DFT results

Within r²SCAN, CdInPS (Pmn21) (temperature: 300) is found to have a lattice thermal conductivity along c at 300 K by the Boltzmann equation in r2SCAN of 14.34 W/(m K). C3 Sc4 (I-43d) was studied in Boltzmann equation in r²SCAN, where its ratio of the best direction's lattice thermal conductivity to the worst's at 300 K by the Boltzmann equation in r2SCAN equals 1.00, its lattice thermal conductivity in its worst direction at 300 K by the Boltzmann equation in r2SCAN equals 10.55 W/(m K), its mean width of the phonons, as a share of their frequency, in r2SCAN at 300 K equals 1.0 % and its mean lattice thermal conductivity at 300 K by the Boltzmann equation in r2SCAN equals 10.55 W/(m K). Mg1 S3 Zn2 (Cc) was studied in r²SCAN, where its volume equals 20.6 Å³ per atom. Within r²SCANh, HoAgS2 (P43212) is found to have a volume of 22.3 Å³ per atom. As measured, HoAgS2 (P21) has a volume of 21.78 Å³/atom (diffraction). Within r²SCAN+rVV10, distrontium nitride (Sr2N) (R-3m) is found to have a spin polarisation of the current, negative for the minority spin of 0.00 %, a root-mean-square Fermi velocity of 5.14 10⁵ m/s, a lowest plasma frequency of any direction of 1.00 eV, a resistivity times mean free path of 36.8 10⁻¹⁶ Ω m², a resistivity times mean free path, along the best axis of 25.8 10⁻¹⁶ Ω m² and a resistivity times mean free path, along the worst axis of 253.7 10⁻¹⁶ Ω m². AlPO4 (I-4) was studied in the Bethe-Salpeter equation for an X-ray absorption spectrum (on r²SCAN's bands), where its cross-section at the first peak of the O K edge by the Bethe-Salpeter equation equals 3.45 Mb. Hf2Bi (C2/m) was studied in r²SCAN+rVV10, where its formation energy equals -0.24 eV per atom. Ge1 Mo1 Zr1 (Pnma) was studied in r²SCAN, where its shear modulus equals 97 GPa and its Young's modulus equals 245 GPa. A (001) slab of Al8 Mn4 Sc1 (I4/mmm) was studied in r²SCAN, where its surface energy equals 1.73 J/m². Pd2 Si3 Y3 (Cmcm) was studied in r²SCAN, where its formation energy equals -1.01 eV per atom. A (102) slab of Mo1 Si1 Zr1 (Pnma) was studied in r²SCAN, where its surface energy equals 2.56 J/m². Ge1 O20 Sn8 Ti1 (Cmm2) (temperature: 300) was studied in r²SCAN, where its lattice thermal conductivity in its best direction at 300 K by the Boltzmann equation in r2SCAN equals 20.74 W/(m K), its mean lattice thermal conductivity with one isotope of each element at 300 K by the Boltzmann equation in r2SCAN equals 18.53 W/(m K), its share of the heat-carrying phonons' scattering that is by four-phonon collisions at 300 K by the Boltzmann equation in r2SCAN equals 5.5 %, its free path beyond which half of the heat is carried at 300 K by the Boltzmann equation in r2SCAN equals 68.5 nm, its lattice thermal conductivity along a at 300 K by the Boltzmann equation in r2SCAN equals 17.46 W/(m K) and its lattice thermal conductivity along b at 300 K by the Boltzmann equation in r2SCAN equals 15.84 W/(m K).